{"formula": "Co2IrTi3", "sg": "#123", "case": "neutral interstitial C (C_{i}), 24-atom cell", "xc": "HSE06 hybrid DFT", "electronic density of states near the Fermi level (within about 0.4 eV) [states/eV per atom]": 0.329, "near-E_F spin polarization [%]": 45.62, "max. atomic spin moment m_s [Bohr magnetons]": 1.717}
{"formula": "ordered Hf0.125Zr0.875N", "sg": "#187", "case": "C dopant on a N site (CN) (site 2 of 4), 12.5% C", "xc": "r2SCAN+SOC", "electronic density of states near the Fermi level (within about 0.4 eV) [states/eV per atom]": 0.249}
{"formula": "ordered Ga0.5Al0.5Bi", "sg": "#122", "xc": "GGA-PBEsol", "remark": "without LO-TO splitting", "maximum zone-center phonon frequency (no LO-TO splitting) [cm-1]": 282}
{"formula": "cesium metaphosphate", "sg": "#62", "xc": "DD-RSH-CAM", "calculated maximum gap around the Fermi energy [eV]": 9.735, "calculated gap between the highest occupied and lowest unoccupied levels [eV]": 9.735}
{"formula": "Ca4Cl6O", "sg": "#186", "case": "N dopant on an O site (NO), 1 in 4", "xc": "r2SCAN meta-GGA", "substitution energy [eV]": 6.2}
{"formula": "AgCoCu", "sg": "#12", "case": "neutral Co monovacancy (VCo), 36-atom cell", "xc": "HISS", "electronic density of states near the Fermi level (within about 0.4 eV) [states/eV per atom]": 0.221, "near-E_F spin polarization [%]": -8.95, "net spin magnetic moment per cell [Bohr magnetons]": 21.74, "max. atomic spin moment m_s [Bohr magnetons]": 2.041}
{"formula": "Ge2SnTe4", "sg": "#12", "xc": "SevenNet-0 (machine-learned potential)", "wavenumber of the lowest-lying optical phonon at the Brillouin zone centre (negative if imaginary) [cm-1]": 20.25}
{"formula": "Co2NiRu", "sg": "#123", "case": "Au dopant on a Ru site (AuRu), 12.5% Au", "xc": "r2SCAN meta-GGA", "lattice parameter along the a axis [Å]": 3.571, "c-axis length [Å]": 3.714, "average bond length at the dopant site (12 nearest neighbors) [Å]": 2.590, "lattice volume change on a per-atom basis [%]": 1.028}
{"formula": "Co3Cu2", "sg": "R-3m", "case": "(10-11) surface, 8.5 Å film", "xc": "MEAM (force field)", "specific surface energy [J m⁻²]": 1.8}
{"formula": "Ga2InPSb2 (010) surface", "sg": "#8", "case": "6.4 Å film", "xc": "GGA-PBEsol", "specific surface energy [J m⁻²]": 0.6}
{"formula": "Co5FeGa2", "sg": "#139", "case": "Ge dopant on a Ga site (GeGa), 1 in 8", "xc": "GGA-PBEsol", "electronic density of states near the Fermi level (within about 0.4 eV) [states/eV per atom]": 0.877, "near-E_F spin polarization [%]": -52.93, "net spin magnetic moment per cell [Bohr magnetons]": 36.03, "max. atomic spin moment m_s [Bohr magnetons]": 2.743}
{"formula": "AlGa2N3", "sg": "#115", "case": "C dopant on a N site (CN) (site 1 of 3), 1 in 24", "xc": "r2SCAN meta-GGA", "lattice parameter along the a axis [Å]": 3.149, "c-axis length [Å]": 13.44, "average bond length at the dopant site (4 nearest neighbors) [Å]": 1.969, "lattice volume change on a per-atom basis [%]": 0.477}
{"formula": "Al2Pt5Zn", "sg": "#65", "case": "neutral Al-on-Zn antisite (AlZn), 32-atom cell, from the pure elements", "xc": "r2SCAN+rVV10", "formation enthalpy [eV]": -1.1}
{"formula": "Hf2MnPd9", "sg": "#123", "case": "neutral Pd monovacancy (VPd) (site 2 of 4), 24-atom cell, from the pure elements", "xc": "HSE06 hybrid DFT", "remark": "doubtful: it includes the strain energy of another functional's geometry", "formation enthalpy [eV]": 2.3}
{"formula": "CuInPd2Sc4 (10-10) surface", "sg": "#166", "case": "5.4 Å film", "xc": "GGA-PBEsol", "work function φ [eV]": 3.5}
{"formula": "lutetium polonide", "sg": "#225", "xc": "GGA-PBEsol", "E_f [eV per atom]": -0.7}
{"formula": "Ga3V", "sg": "#139", "xc": "DFT-LDA", "electronic density of states near the Fermi level (within about 0.2 eV) [states/eV per atom]": 0.262, "average band velocity magnitude at E_F [10⁵ m/s]": 2.243}
{"formula": "B20 SiTc", "case": "neutral Si-on-Tc antisite (SiTc), 32-atom cell", "xc": "AM05", "electronic density of states near the Fermi level (within about 0.4 eV) [states/eV per atom]": 0.633}
{"formula": "CaPd2Sn", "sg": "P63/mmc", "case": "(10-10) surface, 3.9 Å film", "xc": "r2SCAN+D3(BJ)-ATM", "work function φ [eV]": 3.4}
{"formula": "CaCoSb2 (100) surface", "sg": "#129", "case": "8.5 Å film", "xc": "vdW-DF", "electronic density of states near the Fermi level (within about 0.2 eV) [states/eV per atom]": 0.826, "near-E_F spin polarization [%]": -7.70, "max. atomic spin moment m_s [Bohr magnetons]": 0.748}
{"formula": "SrCa4Mg", "case": "(110) film, about 8 Å thick (on the ordered crystal's own axes), with Ba for the outermost Ca", "xc": "AM05", "work function φ [eV]": 0.8}
{"formula": "AsAuTe", "sg": "#8", "xc": "DFT-LDA", "electronic density of states near the Fermi level (within about 0.2 eV) [states/eV per atom]": 0.313, "average band velocity magnitude at E_F [10⁵ m/s]": 7.141}
{"formula": "Al3Au3La", "case": "thin film exposing the (100) face, about 9 Å thick (on the ordered crystal's own axes), with Tl for the outermost Al", "xc": "HSE06 hybrid DFT", "work function φ [eV]": 4.0}
{"formula": "rock-salt cadmium sulfide", "case": "Sb dopant on a Cd site (SbCd), 25% Sb", "xc": "DD-r2SCANH", "remark": "doubtful", "net spin magnetic moment per cell [Bohr magnetons]": 0.333, "max. atomic spin moment m_s [Bohr magnetons]": 0.217}
{"formula": "fergusonite LaNbO4", "sg": "C2/c", "case": "Ga substituting for Nb, 1 in 4", "lab value": "undoped LaNbO4 (monoclinic fergusonite, C2/c): band gap 4.35 eV (powder, UV-vis diffuse reflectance)", "xc": "GW (G0W0 from r2SCAN)", "calculated maximum gap around the Fermi energy [eV]": 3.871, "calculated gap between the highest occupied and lowest unoccupied levels [eV]": 1.372}
{"formula": "As2FeHf2NiZr2", "sg": "#6", "xc": "HSE06 hybrid DFT", "calculated energy gap [eV]": 0.0}
{"formula": "CsGdMnSe3", "sg": "#63", "case": "neutral Se monovacancy (VSe) (next to 1 Mn), 36-atom cell", "xc": "GGA-PBEsol", "remark": "not the ground state", "max. displacement of host atoms [Å]": 0.368}
{"formula": "MgS3Sr2 (10-10) surface", "sg": "#164", "case": "7.0 Å film", "xc": "HISS", "calculated energy gap [eV]": 3.4}
{"formula": "H2INa", "sg": "#11", "xc": "PET-MAD-S 1.6+D3(BJ) (machine-learned potential)", "remark": "doubtful", "G_VRH [GPa]": 6.30, "Hill Young's modulus E_H [GPa]": 15.69, "VRH Poisson's ratio": 0.245}
{"formula": "As6Pt4Sr", "sg": "#15", "case": "Si dopant on an As site (SiAs) (site 2 of 3), 1 in 24", "xc": "N12", "calculated gap between the highest occupied and lowest unoccupied levels [eV]": 0.000}
{"formula": "CaPtP", "sg": "P-3m1", "case": "neutral Ca vacancy, 54-atom cell", "xc": "TM", "electronic density of states near the Fermi level (within about 0.4 eV) [states/eV per atom]": 0.478}
{"formula": "Bi3Fe3O12PbTi", "sg": "#1", "xc": "PBEsol+DMFT", "remark": "not the ground state", "largest paramagnetic-state d-shell local moment at long times [Bohr magnetons]": 4.692, "maximum short-time (τ = 0) d-shell moment [Bohr magnetons]": 4.720}